First-principles data

formula & space group & system & functional & remark & result & lab value \\
\hline
monoclinic Pb2SSe3Sn2 & Pm, #6 & at a pressure of 2 GPa & rev-vdW-DF2 & - & unit cell dimension a 4.267 Å; length of lattice vector b 4.238 Å; c 11.54 Å; theoretical density 7.325 g/cc; avg. NN distance rNN 2.771 Å; mean distance d_avg of the 3 nearest atoms from the Pb site 2.866 Å & - \\
PtCo3SnS2 & R-3m & -0.8% uniaxial strain along [0001] & GGA-PBEsol & - & unit cell dimension a 5.190 Å; c 13.00 Å; theoretical density 9.112 g/cc; avg. NN distance rNN 2.271 Å; minimum first-shell distance around Co 2.133 Å; longest Co–neighbour distance in the first coordination sphere 2.133 Å & - \\
rhombohedral Pt3SSe5 & R3, #146 & - & PBE+D3(BJ) & - & unit cell dimension a 6.474 Å; c 14.44 Å; theoretical density 9.621 g/cc; avg. NN distance rNN 2.476 Å; minimum first-shell distance around Pt 2.422 Å; longest Pt–neighbour distance in the first coordination sphere 2.528 Å & - \\
monoclinic potassium orthotungstate & C2/m, #12 & at a pressure of 12 GPa & GGA-PBEsol & - & unit cell dimension a 11.60 Å; length of lattice vector b 5.505 Å; c 6.570 Å; theoretical density 5.441 g/cc; avg. NN distance rNN 1.982 Å; minimum first-shell distance around O 1.768 Å & K2WO4 (C2/m): a = 12.39, b = 6.105, c = 7.56 Å (crystal structure determination, on the paper's own axes); K2WO4 (monoclinic, C2/m) at ambient pressure: density 4.208 g/cm³ \\
rock-salt scandium monophosphide & - & - & GGA-PBEsol & - & unit cell dimension a 5.251 Å; theoretical density 3.483 g/cc; avg. NN distance rNN 2.626 Å; minimum first-shell distance around P 2.626 Å; longest P–neighbour distance in the first coordination sphere 2.626 Å & a = 5.312 Å (NaCl type), density 3.28 g/cm³ (X-ray) \\
Li2FeTe2 & P-4m2 & - & GGA-PBE & not the ground state & unit cell dimension a 4.410 Å; c 6.658 Å; theoretical density 4.168 g/cc; avg. NN distance rNN 2.730 Å; minimum first-shell distance around Li 2.707 Å; longest Li–neighbour distance in the first coordination sphere 2.820 Å & - \\
SnWS4 & Imma & +1.5% biaxial strain in the (001) plane & GGA-PBE & - & unit cell dimension a 6.877 Å; length of lattice vector b 7.894 Å; c 10.74 Å; theoretical density 4.909 g/cc; avg. NN distance rNN 2.447 Å; minimum first-shell distance around S 2.375 Å & - \\
trigonal GaGe2SbTe5 & P3m1, #156 & (0001) in-plane biaxial strain of -1.5% & rev-vdW-DF2 & - & unit cell dimension a 4.129 Å; c 16.99 Å; theoretical density 6.450 g/cc; avg. NN distance rNN 2.909 Å; minimum first-shell distance around Te 2.764 Å; longest Te–neighbour distance in the first coordination sphere 3.171 Å & - \\
monoclinic PtSi8Ti6Zr & Pm, #6 & at a pressure of 2.5 GPa & r²SCAN & - & unit cell dimension a 5.000 Å; length of lattice vector b 3.672 Å; c 12.98 Å; theoretical density 5.560 g/cc; avg. NN distance rNN 2.480 Å; minimum first-shell distance around Pt 2.461 Å & - \\
D022 TiAl3 & I4/mmm & -1.6% uniaxial strain along [110] & GGA-PBE & - & unit cell dimension a 3.816 Å; c 8.642 Å; theoretical density 3.401 g/cc; avg. NN distance rNN 2.676 Å; minimum first-shell distance around Al 2.676 Å; longest Al–neighbour distance in the first coordination sphere 2.882 Å & unstrained TiAl3 (D0_22, I4/mmm): a = 3.85, c = 8.59 Å; unstrained TiAl3 (I4/mmm): density 3.36 g/cm³ \\
orthorhombic N4Nb3Ta & Pmm2, #25 & under uniaxial strain of -1.5% in the [010] direction & GGA-PBE & - & unit cell dimension a 2.919 Å; length of lattice vector b 2.869 Å; c 10.35 Å; theoretical density 9.878 g/cc; avg. NN distance rNN 2.215 Å; minimum first-shell distance around Ta 2.209 Å & - \\
monoclinic AsNb4P3 & C2, #5 & under uniaxial strain of -1.2% in the [010] direction & GGA-PBE & - & unit cell dimension a 4.794 Å; length of lattice vector b 11.37 Å; c 4.794 Å; theoretical density 6.859 g/cc; avg. NN distance rNN 2.544 Å; minimum first-shell distance around P 2.524 Å & - \\
InGaSb2 & P3m1 & - & GGA-PBEsol & - & unit cell dimension a 4.453 Å; c 7.354 Å; theoretical density 5.629 g/cc; avg. NN distance rNN 2.698 Å & - \\
HfPtSe4 & C2/m & +1.2% biaxial strain in the (100) plane & PBE+D3(BJ) & - & unit cell dimension a 13.10 Å; length of lattice vector b 3.759 Å; c 6.201 Å; theoretical density 8.302 g/cc; avg. NN distance rNN 2.580 Å; minimum first-shell distance around Se 2.559 Å & - \\
orthorhombic CoFeNiPt & Pmmm, #47 & - & GGA-PBEsol & - & unit cell dimension a 3.585 Å; length of lattice vector b 3.607 Å; c 3.686 Å; theoretical density 12.84 g/cc; avg. NN distance rNN 2.543 Å & - \\
Ag4CuAl5 & P-6m2 & at 4.5 GPa & GGA-PBEsol & - & unit cell dimension a 2.863 Å; c 21.30 Å; theoretical density 6.920 g/cc; avg. NN distance rNN 2.675 Å; minimum first-shell distance around Cu 2.528 Å; longest Cu–neighbour distance in the first coordination sphere 2.528 Å & - \\
Pb3ZrTi2O9 & Pmm2 & +3% biaxial strain in the (010) plane & r²SCAN & - & unit cell dimension a 4.098 Å; length of lattice vector b 11.59 Å; theoretical density 7.484 g/cc; avg. NN distance rNN 2.020 Å; minimum first-shell distance around O 1.744 Å; longest O–neighbour distance in the first coordination sphere 2.099 Å & - \\
orthorhombic HfMgTi2 & Pmm2, #25 & at a pressure of 8 GPa & GGA-PBEsol & - & unit cell dimension a 2.871 Å; length of lattice vector b 4.715 Å; c 5.157 Å; theoretical density 7.102 g/cc; avg. NN distance rNN 2.871 Å; mean distance d_avg of the 12 nearest atoms from the Ti site 2.912 Å & - \\
TaWMo & I4mm & - & GGA-PBEsol & - & unit cell dimension a 3.175 Å; c 9.596 Å; theoretical density 15.81 g/cc; avg. NN distance rNN 2.734 Å & - \\
rhombohedral BiCl12Cs4Ta & R-3m, #166 & (0001) in-plane biaxial strain of -0.5% & GGA-PBE & - & unit cell dimension a 7.733 Å; theoretical density 3.342 g/cc; avg. NN distance rNN 2.770 Å; minimum first-shell distance around Ta 2.375 Å; longest Ta–neighbour distance in the first coordination sphere 2.375 Å; strain perpendicular to the (0001) plane 0.472 % & - \\
Co2NiSi6 & P-3m1 & -1% biaxial strain in the (0001) plane & GGA-PBEsol & - & unit cell dimension a 3.721 Å; c 9.321 Å; theoretical density 5.127 g/cc; avg. NN distance rNN 2.280 Å; minimum first-shell distance around Ni 2.303 Å; longest Ni–neighbour distance in the first coordination sphere 2.361 Å & - \\
Cu3Au-type Pt3Sn & - & at a pressure of 8 GPa & GGA-PBE & - & unit cell dimension a 4.011 Å; theoretical density 18.11 g/cc; avg. NN distance rNN 2.837 Å; minimum first-shell distance around Pt 2.837 Å; longest Pt–neighbour distance in the first coordination sphere 2.837 Å; volume strain εV -3.579 % & Pt3Sn (L1_2, Pm-3m) at ambient pressure: a = 4 Å \\
InGa5N6 & P3m1 & - & LDA & - & unit cell dimension a 3.203 Å; c 15.76 Å; theoretical density 6.494 g/cc; avg. NN distance rNN 1.937 Å & - \\
tetragonal indium orthoniobate & P-4m2, #115 & at a pressure of 2 GPa & GGA-PBEsol & - & unit cell dimension a 3.496 Å; c 5.414 Å; theoretical density 6.819 g/cc; avg. NN distance rNN 2.016 Å; minimum first-shell distance around Nb 1.950 Å; longest Nb–neighbour distance in the first coordination sphere 1.950 Å & - \\